DFT results

* NbIn (#221): PBE V/N 19.8 Å3/atom
* cooperite (PtS), external pressure of 10 GPa: PBE V/N 17.7 Å3/atom [experiment: PtS (P42/mmc) at ambient pressure: volume 18.36 Å³/atom (diffraction)]
* NbWCN (#156): r2SCAN V/N 10.7 Å3/atom
* AgCuAl (F-43m): r2SCAN V/N 16.8 Å3/atom
* CSi3 (#156): PET-OMAD-S (machine-learned potential) V/N 14.5 Å3/atom
* YGa2 (P6/mmm), at 2 GPa: vdW-DF-C09 V/N 19.9 Å3/atom [experiment: YGa2 (P6/mmm) at ambient pressure: volume 21.10 Å³/atom (diffraction)]
* hexagonal close-packed Os: LDA V/N 13.7 Å3/atom [experiment: volume 13.99 Å³/atom (diffraction)]
* Al2BP3 (#156): PBEsol V/N 17.5 Å3/atom
* Na2Te (Fm-3m), at 4 GPa: PET-OMat-S (machine-learned potential) V/N 28.3 Å3/atom [experiment: Na2Te (Fm-3m) at ambient pressure: volume 32.60 Å³/atom (diffraction)]
* rock-salt MgS (Fm-3m): vdW-DF-cx V/N 18.0 Å3/atom [experiment: volume 17.61 Å³/atom (diffraction)]
* KTaS3 (#221): PBEsol V/N 22.3 Å3/atom
* LiAlSi (#216), -2% biaxial strain parallel to (110): MACE-MPA-0 (machine-learned potential) V/N 16.8 Å3/atom [experiment: unstrained LiAlSi (F-43m): volume 17.38 Å³/atom (diffraction)]
* Mg2AgAu (#123): PBEsol V/N 17.4 Å3/atom
* AlAg (P4/nmm): LDA V/N 15.8 Å3/atom [experiment: AlAg (R-3m): volume 17.18 Å³/atom (diffraction)]
* ordered Al0.75In0.25Sb (#215): PBEsol V/N 30.5 Å3/atom
* Mg2TiSnO6 (#146): PET-OMAD-S (machine-learned potential) V/N 10.8 Å3/atom
* Hf3MoN4 (#187): SevenNet-0 (machine-learned potential) V/N 11.3 Å3/atom
* delafossite PtCoO2, +1.5% biaxial strain parallel to (0001): PBE+U V/N 10.7 Å3/atom
* cubic diamond (C), external pressure of 5 GPa: LDA V/N 5.5 Å3/atom [experiment: C (Fd-3m) at ambient pressure: volume 5.67 Å³/atom (293 K, diffraction)]
* B2 RhAl (Pm-3m), -1.5% uniaxial strain along [111]: WC V/N 13.2 Å3/atom
* zincblende ZnS, external pressure of 9 GPa: AM05 V/N 17.5 Å3/atom [experiment: ZnS (F-43m) at ambient pressure: volume 20.51 Å³/atom (diffraction)]
* L12 Pt3In (#221): PET-OMat-S (machine-learned potential) V/N 16.6 Å3/atom [experiment: volume 15.86 Å³/atom (diffraction)]
* Pb2MgSe2Te (#139): PBEsol V/N 27.5 Å3/atom
* ordered Ga0.5Al0.5P (#115), -1% biaxial strain parallel to (001): GFN1-xTB (tight binding) V/N 21.7 Å3/atom
* B2 PdCu (#221), +1.5% biaxial strain parallel to (110): PBEsol V/N 13.2 Å3/atom [experiment: unstrained PdCu (Pm-3m): volume 13.34 Å³/atom (diffraction)]
* ordered Sc0.5In0.5N (#115), +1% biaxial strain parallel to (001): rSCAN V/N 15.1 Å3/atom
* TaC2 (#191): PET-OMAD-S (machine-learned potential) V/N 8.8 Å3/atom
* A15 Mo3Si: PBEsol V/N 14.4 Å3/atom [experiment: volume 14.58 Å³/atom (diffraction)]
* NaInO2 (#166): PET-OMat-S (machine-learned potential) V/N 12.9 Å3/atom
* α-Ca, -1.5% biaxial strain parallel to (001): MEAM (force field) V/N 43.0 Å3/atom [experiment: unstrained Ca (Fm-3m): volume 43.63 Å³/atom (299 K, diffraction)]
* fluorite-type PtGa2 (Fm-3m): PBE V/N 18.1 Å3/atom [experiment: volume 17.21 Å³/atom (diffraction)]
* KI (Fm-3m): PBEsol V/N 43.2 Å3/atom [experiment: volume 44.09 Å³/atom (diffraction)]